NbNi<sub>3</sub> in P6<sub>3</sub>/mmc, #194 was studied in PBEsol, where its ΔE<sub>f</sub> equals -0.32 eV atom⁻¹. Measurements on NbNi3 (Pmmn) find a formation enthalpy of -127.2 kJ/mol (powder, calorimetry). Within r²SCAN, ScCoC<sub>2</sub> in Amm2, #38 is found to have a ΔE<sub>f</sub> of -0.43 eV atom⁻¹. Within BEEF-vdW, HfZrTiN in Cm, #8 (2:2 superlattice) is found to have a ΔE<sub>f</sub> of -0.86 eV atom⁻¹. TaVIr<sub>2</sub> in P4/mmm, #123 (1:1 superlattice) was studied in AM05 (remark: doubtful: it includes the strain energy of another functional's geometry), where its ΔE<sub>f</sub> equals -0.53 eV atom⁻¹.